CBr3F3Ge (space group C2/m), at 4 GPa by r²SCAN+D3(BJ) -> mean electron mass 1.34 electron masses
hexagonal LuNi₃Si₂ (space group P6/mmm, #191), +1.5% biaxial (0001) strain at constant perpendicular cell length by rev-vdW-DF2 -> density of states within about 0.2 eV of the Fermi level 0.659 states/eV per atom
cubic Li₃Ge (space group Fm-3m, #225) by DFT-PBEsol -> bulk modulus 35 GPa
trigonal NiAg₂Al₃ (space group P3m1, #156), in the unit cell of NiAg₂In₃ by DFT-r2SCAN -> mean distance to the nearest neighbour 2.783 Å, mean distance from the Al site to its first shell of neighbours 3.039 Å
Ba2SBr2 (space group R-3m) by rev-vdW-DF2 -> elastic constant C13 11.68 GPa, elastic constant C33 18.67 GPa, elastic constant C44 7.21 GPa, Poisson's ratio (Hill average) 0.291
rhombohedral MgZn₃S₂Se₂ (space group R3m, #160) by SevenNet-l3i5 (machine-learned potential) -> bulk modulus 60 GPa
tetragonal NbW₄ (space group I4/m, #87) by DFT-HSE06 (remark: without LO-TO splitting) -> top optical phonon 269 cm⁻¹
tetragonal AuCuBi₂O₂S₂ (space group P-4m2, #115) by HSE06+D3(BJ) -> calculated smallest direct gap 1.514 eV
Ti6Al2O (space group P-3m1) by vdW-DF-cx -> energy of formation -0.92 eV per atom
tetragonal IrMn (space group P4/mmm, #123) by DFT-PBEsol -> volume 12.7 Å³ per atom [expt.: volume = 13.53 Å³/atom (diffraction)]
rhombohedral C₆H₁₈Cr₂N₁₂ (space group R-3, #148), at 1 GPa by r²SCAN+rVV10 -> calculated band gap 2.77 eV
orthorhombic Sr₂PtO₄ (space group Cmmm, #65) by DFT-r2SCAN -> hole mass (harmonic mean over directions) 1.491 m_e, shear modulus (Hill average) 45.62 GPa, Young's modulus (Hill average) 118.5 GPa, Poisson's ratio (Hill average) 0.299, longitudinal speed of sound in a polycrystal 5.115 km/s
tetragonal BaLaMn₂S₅ (space group P4/mmm, #123), at 4 GPa by DFT-HSE06 -> largest spin moment on one atom 4.060 μB
triclinic In₂AlGaSe₆ (space group P1, #1), uniaxially strained by +0.75% along [001] by DFT-r2SCAN -> calculated band gap 1.48 eV
MgBeZn2Se4 (space group I-42m) by rMS-RPBEl -> hole mass (harmonic mean over directions) 0.368 m_e
tetragonal NbCu₂Co (space group P4/mmm, #123) by DFT (LDA) (remark: without LO-TO splitting) -> top optical phonon 260 cm⁻¹
monoclinic NbWSe₅ (space group P2₁/m, #11), +1.6% (100) biaxial strain by rev-vdW-DF2 -> volume 22.1 Å³ per atom
triclinic C₃H₅N₉ (space group P-1, #2), +3% (001) biaxial strain by r²SCAN+D3(BJ) (remark: doubtful: the cell isn't fully relaxed) -> hole mass (harmonic mean over directions) 5.560 m_e, energy relative to the unstrained cell 2.063 meV/atom, mean in-plane stress, positive in tension 0.945 GPa
monoclinic InAlPSb (space group P2₁/m, #11), +2% (001) biaxial strain by HSE12s -> density of states within about 0.2 eV of the Fermi level 0.248 states/eV per atom, mean in-plane stress, positive in tension 1.546 GPa
tetragonal sodium tellurate (Na₂TeO₄) (space group I4/mmm, #139) by DFT-PBEsol -> elastic constant C13 45.14 GPa, elastic constant C33 135.2 GPa, elastic constant C44 24.79 GPa, Poisson's ratio (Hill average) 0.280, longitudinal speed of sound in a polycrystal 6.007 km/s, transverse speed of sound in a polycrystal 3.320 km/s
rhombohedral Ru₃Co₂Al₅ (space group R-3m, #166) by OFR2 -> density of states within about 0.2 eV of the Fermi level 0.629 states/eV per atom
AlGa4NP4 (space group R3m), -1.5% biaxial strain in the (0001) plane by HISS -> calculated smallest direct gap 1.314 eV
cassiterite (tin dioxide), -0.75% (100) biaxial strain by DFT-HSE06 -> lattice constant c 3.169 Å, density 6.959 g/cm³, mean distance to the nearest neighbour 2.055 Å, shortest distance from O to its first shell of neighbours 2.055 Å, longest distance from O to its first shell of neighbours 2.061 Å, strain normal to the (100) plane 0.950 % [expt.: unstrained SnO2 (P42/mnm): a = 4.74, c = 3.187 Å (powder, room-temperature XRD); unstrained SnO2 (cassiterite, P42/mnm): density = 6.95 g/cm³ (single crystal)]
tetragonal bismuth titanate (Bi₄Ti₃O₁₂) (space group I4/mmm, #139) by DFT-HSE06 -> calculated smallest direct gap 3.717 eV, median energy of the optical transitions 7.083 eV